DFT results

ErGaO3 [P63cm, #185]; r2SCANh, of the electrons alone, at long wavelengths; Δn: 0.005; refractive index: 1.930
Na2Pt(OH)6 [R-3, #148]; r2SCAN, of the electrons alone, at long wavelengths; Δn: 0.106; refractive index: 1.762
defect chalcopyrite ZnGa2S4 [I-4, #82]; HSE06, of the electrons alone, at long wavelengths; Δn: 0.021; refractive index: 2.283
orthorhombic Ba2SiO4 [Pnma]; r2SCANh, of the electrons alone, at long wavelengths; Δn: 0.028; refractive index: 1.802 [experimental value: refractive index = 1.83 (at 589 nm, greatest principal value, immersion)]
Zn3Mn9O16 [P-4m2, #115]; HSE06, on the structure from r2SCAN+rVV10, of the electrons alone, at long wavelengths; Δn: 0.254; refractive index: 2.142
K2SrP4O12 [I-4, #82]; PBE0, of the electrons alone, at long wavelengths; Δn: 0.018; refractive index: 1.502
Ag2SnSeS2 [Cmc21, #36]; r2SCAN, of the electrons alone, at long wavelengths; Δn: 0.286; refractive index: 2.944
PdB2O4 [I-42d, #122]; r2SCAN0, of the electrons alone, at long wavelengths; Δn: 0.030; refractive index: 1.874
La2Zr2O7 pyrochlore; HSE06, of the electrons alone, at long wavelengths; Δn: 0.000; refractive index: 2.045
Sr3Ta2O8 [I41/a, #88]; r2SCAN, of the electrons alone, at long wavelengths; Δn: 0.003; refractive index: 1.956
NaNbO2 [P63/mmc, #194]; r2SCANh, of the electrons alone, at long wavelengths; Δn: 1.332; refractive index: 2.755
Cu2SiSe3 [Cc, #9]; r2SCANh, of the electrons alone, at long wavelengths; Δn: 0.136; refractive index: 2.923
MgFeGe2O6 [C2/c, #15]; HSE06, on the structure from r2SCAN+U, of the electrons alone, at long wavelengths; Δn: 0.046; refractive index: 1.845
cubic Rb2Te; HSEsol, of the electrons alone, at long wavelengths; Δn: 0.000; refractive index: 1.790
RbCu2TaSe4 [Ama2, #40]; r2SCAN, of the electrons alone, at long wavelengths; Δn: 0.222; refractive index: 2.334
SrSnGeO5 [C2/c]; r2SCANh, of the electrons alone, at long wavelengths; Δn: 0.050; refractive index: 1.821
rhombohedral NaNbO3 [R3c, #161]; r2SCANh, of the electrons alone, at long wavelengths; Δn: 0.082; refractive index: 2.115
La3In5O12 [Ia-3d, #230]; r2SCANh, of the electrons alone, at long wavelengths; Δn: 0.000; refractive index: 1.997
SbB3O6 [C2]; r2SCANh, of the electrons alone, at long wavelengths; Δn: 0.185; refractive index: 1.777
chalcopyrite BeSiAs2; HSEsol, of the electrons alone, at long wavelengths; Δn: 0.013; refractive index: 3.055
Ga2TeS2 [I41md]; r2SCAN, of the electrons alone, at long wavelengths; Δn: 0.075; refractive index: 2.452
Cu2MoO5 [C2/m, #12]; HSE06, on the structure from r2SCAN, of the electrons alone, at long wavelengths; Δn: 0.169; refractive index: 2.014
InAsS4 [I-4, #82]; HSEsol, of the electrons alone, at long wavelengths; Δn: 0.043; refractive index: 2.260
Ta2O5 [Pmmn]; r2SCANh, of the electrons alone, at long wavelengths; Δn: 0.252; refractive index: 2.105 [experimental value: Ta2O5 (phase not stated): refractive index = 2.24 (single crystal, at 514.5 nm)]